Simulation summary

Pb5HgSe6 (C2/m) by r2SCAN => Pb–neighbour distance averaged over the 6 closest atoms 3.079 angstrom
ScPtGaAl (Cmc21) by r2SCAN => electronic density of states near the Fermi level (within about 0.2 eV) 0.356 states/eV per atom
Bi2Al4O9 (Pbam), As substituting for O (site 3 of 4), 1 in 18 by r2SCAN => substitution energy 8.03 eV
AgCu3Ni2Sn2 (R-3m), (11-20) face, thickness t = 6.4 Å by r2SCAN (remark: doubtful) => electronic density of states near the Fermi level (within about 0.2 eV) 0.409 states/eV per atom
L10 iron platinum (P4/mmm), Zn-on-Fe substitution, doped with 6.25% zinc by MS0 => electronic density of states near the Fermi level (within about 0.4 eV) 0.528 states/eV per atom, spin polarization around the Fermi energy -37.71 %, total spin magnetic moment of the cell 52.84 μ_B, maximum atom-resolved spin moment 3.287 μ_B
CsLiFeS2 (Cmme) by HISS => theoretical widest DOS gap near the Fermi level EF 3.071 eV, theoretical highest occupied to lowest unoccupied eigenvalue gap 3.071 eV, maximum atom-resolved spin moment 3.595 μ_B
Cs2IrOCl5 (Cmcm), (001) face, thickness t = 8.6 Å by HISS => theoretical bandgap 3.45 eV
SnZr2MoS8 (C2/m), neutral Sn-on-S antisite (next to 1 Sn and 2 Zr), 24-atom cell by LDA => electronic density of states near the Fermi level (within about 0.4 eV) 0.301 states/eV per atom
ordered Mg0.25Cd0.25Zn0.5S (I-42m) by PBEsol => Debye temperature ΘD from the average sound velocity 301.9 K
UB2O6 (uranyl metaborate) (C2/c) by r2SCAN+D3(BJ) => average volume per atom 12.6 A^3/atom; vs expt.: volume 12.85 Å³/atom (diffraction)
NiSn (P6/mmm), (10-10) surface, 10.6 Å film by PBEsol => specific surface energy 1.28 J/m^2
Rb2AuBi (Cmcm), Mn-on-Au substitution, site fraction 1/8 by BEEF-vdW (remark: doubtful: it includes the strain energy of another functional's geometry) => substitution energy 1.57 eV
BeAg2GeSe4 (I-4), Bi-on-Se substitution, site fraction 1/16 by HSE06 => substitution energy 2.19 eV
Ag7Cu3 (P4mm), (110) face, thickness t = 8.0 Å by optPBE-vdW (remark: doubtful) => electronic density of states near the Fermi level (within about 0.2 eV) 0.245 states/eV per atom
SrGeF6 (Fm-3m), (110) surface, 8.9 Å film by r2SCAN+SOC => specific surface energy 0.60 J/m^2
CuInAl4O8 (F-43m), neutral antisite Cu on the In sublattice, simulation box of 56 atoms by r2SCAN => total spin magnetic moment of the cell 2 μ_B, maximum atom-resolved spin moment 0.370 μ_B
In2Ga2AlN5 (Cm), As substituting for N (next to 2 Ga and 2 In), 1 in 25 by HSE06 => theoretical widest DOS gap near the Fermi level EF 1.406 eV, theoretical highest occupied to lowest unoccupied eigenvalue gap 1.406 eV
MgAg2Cu (Fm-3m), (110) face, thickness t = 11.1 Å by PBEsol => specific surface energy 1.12 J/m^2
14H polytype of lead(II) iodide by HSE06 => theoretical minimum direct energy gap 2.940 eV; vs expt.: PbI2 (P-3m1): band gap 2.4 eV
Co3Pd (P63/mmc), (10-10) face, thickness t = 8.9 Å by HSE06 => theoretical bandgap 0.00 eV
hexagonal tungsten carbide (P-6m2), In-on-W substitution, site fraction 1/18 by r2SCAN => electronic density of states near the Fermi level (within about 0.4 eV) 0.207 states/eV per atom
Y3Cu7Zn2 (C2/m), Sc-on-Y substitution (16-fold site), site fraction 1/9 by r2SCAN => electronic density of states near the Fermi level (within about 0.4 eV) 0.543 states/eV per atom
Pb3Sn3S4Se2 (P3m1), neutral Pb vacancy (site 1 of 3), 36-atom cell, from the pure elements by LDA (remark: doubtful: it includes the strain energy of another functional's geometry) => ΔEf 1.60 eV
Al4CO4 (aluminum tetraoxycarbide) (Cmc21), Ni-on-Al substitution (site 2 of 3), site fraction 1/24 by HSE06 => lattice parameter a 5.754 angstrom, b-axis length 8.549 angstrom, lattice constant c 9.112 angstrom, mean distance between the dopant and its 4 nearest neighbours 1.905 angstrom, relative change in mean atomic volume 0.495 %
PtNiAgAl3 (P3m1) by PET-OMat-S (machine-learned potential) (remark: without LO-TO splitting) => highest-frequency Γ mode without LO–TO splitting 343 cm^-1
YHf2N3 (C2/m), B substituting for N (site 1 of 2), 1 in 15 by HSE06 (remark: doubtful) => substitution energy 2.31 eV
Co2Al3 (I4/mmm), neutral vacancy on the Co sublattice, simulation box of 25 atoms by PBEsol => electronic density of states near the Fermi level (within about 0.4 eV) 0.429 states/eV per atom, spin polarization around the Fermi energy 4.05 %, total spin magnetic moment of the cell 2.621 μ_B, maximum atom-resolved spin moment 0.566 μ_B
In5Sn3 (P4/mmm), Pb-on-Sn substitution (site 1 of 2), doped with 16.7% lead by vdW-DF => electronic density of states near the Fermi level (within about 0.4 eV) 0.488 states/eV per atom
Ti2V3C4 (C2/m) by HISS => theoretical bandgap 0.00 eV
TaMnFeSn (F-43m) by PBEsol+DMFT => highest long-lived on-site d-electron moment in the paramagnetic (PM) phase 0.158 μ_B, max. instantaneous d moment 1.820 μ_B
SrAg2Zn2 (P4/nmm) by optB88-vdW (remark: doubtful: it includes the strain energy of another functional's geometry) => enthalpy of formation -0.25 eV/atom
ZnO (F-43m), Cd substituting for Zn, 1 in 16 by HSE06 => theoretical widest DOS gap near the Fermi level EF 2.261 eV, theoretical highest occupied to lowest unoccupied eigenvalue gap 2.261 eV; vs expt.: undoped ZnO (zinc blende, F-43m): band gap 3.27 eV